Simulation summary

α-cristobalite SiO2(101) with 4.9 single silanols per nm², reaction O-H* + SiMe2Cl2 → O-SiMe2Cl* + HCl (first ligand exchange), 1.63 nm² cell by transition-state theory on HSE06-D3(BJ)//r2SCAN+rVV10 with a ωB97M-V cluster correction (remark: r2SCAN+rVV10 missed its lab check on barriers) => lg(k/s⁻¹) for passage over the barrier from the adsorbed state at 300 °C 4.2, lg(k/s⁻¹) for passage over the barrier from the adsorbed state at 400 °C 5.4
amorphous indium gallium zinc oxide with an atomic ratio of In:Ga:Zn = 10:1:1, In atom (neighbours O at 2.13, 2.15, 2.18, 2.36 and 2.41 Å; H at 1.84 Å; nearest metal In at 3.00 Å; 1.84 Å from the defect) at an O vacancy holding one H (charge -1; as H on metal; the missing O was bonded to 3 In; nearest metals In at 1.8 Å, In at 2.2 Å, In at 2.2 Å, In at 2.9 Å and In at 3.6 Å) by r2SCAN ΔSCF (remark: not checked against measurements; a learned potential made the glass; it may ionize in a larger cell; metals trap two of the electrons, and in HSE06 such forms are almost never as stable as charge +1; without the cell's charged background, about 0.2 eV higher per unit of positive charge) => indium 3d core-level binding energy minus its mean value in the film without defects 0.07 eV
Co diffusion along the Σ5 (001) twist grain boundary in fcc Cu by DFT-r2SCAN (remark: this method missed its lab check) => ΔE_sub of Co relative to the most stable Co state there 0.00 eV, relative stability of the Co_Cu–V_Cu pair (energy above the most stable Co state there) 0.66 eV, E(Co interstitial or interstitialcy) − E(most stable Co state there) 0.75 eV
beta-silicon nitride, magnesium substitutional on silicon paired with a phosphorus substitutional on silicon, charge +1, spin 1, about C1 symmetry, nucleus: Si with 4 N at 1.71 to 1.74 Å, 4.57 Å from the atom with the most spin by PBEsol on HSE06 geometries (remark: the isotropic part lacks core polarization) => Fermi-contact hyperfine coupling a for silicon-29 6.13 MHz, anisotropic ²⁹Si hyperfine constant b (A∥ = a + 2b) 0.07 MHz
gaseous GaMe(hfac), name: (hexafluoroacetylacetonato)(methyl)gallium by binary-encounter-Bethe (BEB) theory on G0W0 levels//ωB97X-D3(BJ) (remark: not checked against measurements) => electron energy at the peak of the ionisation cross section 100 eV
amorphous indium gallium zinc oxide with an atomic ratio of In:Ga:Zn = 3:2:1, In atom (bonded to 6 O; 3.44 Å from the defect) at an O vacancy holding two H (charge +2; as one H on metal and a hydroxyl; the missing O was bonded to 2 In and 1 Ga; nearest metals In at 2.0 Å, In at 2.1 Å, Ga at 2.8 Å, Ga at 3.0 Å and Ga at 3.4 Å) by DFT-r2SCAN (remark: such values missed their lab check, which had only other elements; a learned potential made the glass; the sign means little, as η is near 1) => quadrupole coupling constant C_Q of ¹¹⁵In -285 MHz, quadrupolar asymmetry parameter ηQ 0.93
BaF2 (Fm-3m), fluorite-type structure by DFT-r2SCAN => lattice parameter a 6.194 angstrom; vs lab value: a = 6.2 Å
Mg_1 on Nb(110) by DFT-PBEsol (remark: the same calculation in r2SCAN+rVV10 missed its lab check on barriers) => activation energy for adatom hopping along the easiest direction 0.094 eV
bixbyite indium oxide, gallium substitutional on indium paired with the fluorine interstitial, charge 0, spin 1/2, on the In site with 6 O at a mean 2.18 Å, about C1 symmetry, nucleus: O with 1 Ga at 2.12 Å and 3 In at 2.16 to 2.21 Å, 2.49 Å from the atom with the most spin by DFT-HSE06 => p-orbital spin population in the atom's PAW sphere 0.090 electrons
a bilayer of SnSSe (Se-Sn-S from the bottom) on ZrS2 with its upper layer shifted 5/12 of the cell's long diagonal from AbC CaB stacking, sites lettered from the bottom, anions in capitals, strained to a common lattice, AbC AbC is at 1/3 by r2SCAN+rVV10 (remark: not checked against measurements) => total energy relative to the AbC AbC-stacked bilayer 8.98 meV per unit cell, perpendicular distance between facing atomic planes of neighbouring layers 3.159 angstrom, potential step ΔV (upper minus lower vacuum) -264.7 mV
gaseous Zn(dmp)2, name: bis(3-dimethylaminopropyl)zinc by binary-encounter-Bethe (BEB) theory on G0W0 levels//ωB97X-D3(BJ) (remark: this method missed its lab check) => maximum total electron-impact ionization cross section 37.2 Å²
monoclinic hafnium oxide (P21/c, no. 14), sulfur substitutional on oxygen paired with a sulfur substitutional on oxygen, charge -1, spin 1/2, on the O site with 3 Hf at a mean 2.08 Å and the O site with 3 Hf at a mean 2.08 Å, about C1 symmetry by PBEsol on HSE06 geometries => spin population summed over all Hf atoms 0.63 electrons, spin population summed over all O atoms 0.35 electrons, spin population summed over all S atoms 0.02 electrons
decomposition of Al(Me-amd)I2* to AlI2* + Me-amd* on the Al-terminated (10-11) face of Ni2Al3, Me-amd: N,N'-dimethylacetamidinate by harmonic transition-state theory on rev-vdW-DF2 (remark: this method missed its lab check on barriers; only an estimate, as no saddle converged) => base-10 logarithm of the per-site reverse rate constant in s⁻¹ at 300 °C and unit coverages 1.4, log10 of the reactive sticking coefficient at 300 °C 0.0
gallium zinc oxide (amorphous, 2 Ga per 1 Zn), Zn atom (bonded to 4 O; 3.83 Å from the defect) at interstitial H (charge -1; as H on metal; nearest metals Zn at 1.7 Å, Ga at 1.7 Å, Ga at 2.8 Å, Ga at 3.0 Å and Ga at 3.4 Å) by LAK on r2SCAN geometries (remark: such values missed their lab check; a learned potential made the glass; usually not the lowest form at this charge) => ⁶⁷Zn NMR quadrupolar coupling parameter C_Q 15.4 MHz
gas-phase dissociative ionization e⁻ + Mg(NH2)(NHtBu) → Mg(NH2) + NHtBu⁺ (rearranged) + 2 e⁻ by CCSD(T)//ωB97X-D3(BJ) (remark: not checked against measurements) => thermochemical threshold at 0 K 8.46 eV
wurtzite aluminum nitride, scandium substitutional on aluminum paired with a vacancy on the aluminum sublattice, charge 0, spin 3/2, about Cs symmetry, nucleus: Sc with 4 N at 2.00 to 2.11 Å, part of the defect, 4.44 Å from the atom with the most spin by DFT-HSE06 (remark: not checked against measurements) => e²qQ/h of ⁴⁵Sc -18.8 MHz, electric field gradient asymmetry parameter 0.43
amorphous In-Ga oxide (In:Ga = 3:1), O atom (bonded to 2 In and 1 Ga at 1.92 to 2.17 Å), defect-free, quenched sample 5 by DFT-r2SCAN (remark: such values missed their lab check; a learned potential made the glass) => ¹⁷O quadrupole coupling constant (C_Q) 2.88 MHz, quadrupolar asymmetry parameter ηQ 0.64
first transition state in the aqueous cleavage of the Si-N bond of Si(NH2)(OH)2-NH2 (a cluster model of silicon nitride) by OH⁻ with N(CH3)4⁺, 3 further explicit waters, etchant at 1 mol/L, its parts already together, associative path; at this point: Si-O forms and H transfer by B3LYP-D4/C-PCM => Si–N distance to the leaving group 1.714 angstrom, magnitude of the imaginary vibrational frequency 135 cm⁻¹, bond-forming Si–O distance 2.538 angstrom, attack angle relative to the bond to the leaving group 79 °
the reaction NiCp(NO)* → Ni(NO)* + (Cp)* on Ni-terminated δ-Ni2Si(100) (axes b < a < c) by harmonic transition-state theory on rev-vdW-DF2 (remark: this method missed its lab check on barriers; an adsorbate's ring lies on the surface, and has nearly left its metal) => log10 of the forward rate coefficient in s⁻¹ at 200 °C 1.6, log10 of the forward rate coefficient in s⁻¹ at 300 °C 3.7, log10 of the forward rate coefficient in s⁻¹ at 400 °C 5.1
diffusion of the interstitial H along the Σ5 (310)[001] symmetric tilt grain boundary in fluorite NiSi2 by DFT-r2SCAN (remark: not checked against measurements) => ΔE_seg (reference: same defect in bulk NiSi2, negative = segregation favored) -1.25 eV
CH3CH2I on MeCp-covered Rh(111) (MeCp coverage 1.9 nm⁻²), 1.57 nm² cell by rev-vdW-DF2 (remark: this method missed its lab check on clean surfaces; the clean surface's cell may differ in width) => ΔE_ads relative to the clean surface (positive = weaker adsorption) 0.19 eV
O vacancy with added F near the interface of orthorhombic Hf0.5Zr0.5O2(100) on amorphous SiO2, 1.8 Å into the orthorhombic Hf0.5Zr0.5O2 from interface 1 by DFT-HSE06 (remark: one site in one model; one charge is only metastable; this method missed its lab check) => ε(0/-1) above the valence band of orthorhombic-phase Hf0.5Zr0.5O2 5.63 eV
H–Si(100)(2×1) with one Si–H bond per dimer atom, C atom (in C5HCuF6O2; bonded to H and 2 C) of the adsorbed product of the step Si-H* + Cu(hfac)2 → Si-Cu(hfac)* + Hhfac, coverage 0.85 per nm² by HSE06 ΔSCF on r2SCAN+rVV10 geometries (remark: its lab check passed, but had no case like this; the product may have lower forms) => BE(C 1s) relative to E_vac of the surface prior to adsorption (single-line experimental calibration) 289.18 eV
F on O's site in amorphous In-Ga-Zn oxide (In:Ga:Zn = 1:3:2), at an O site originally bonded to Ga at 1.82 Å, Ga at 1.88 Å, Zn at 1.94 Å by DD-PBE0 (remark: a learned potential made the glass; not checked against measurements; one site in one model) => energy change on filling the oxygen vacancy from ½F2 (charge 0 before and +1 after, Fermi level at the conduction band edge, negative if favourable) -3.44 eV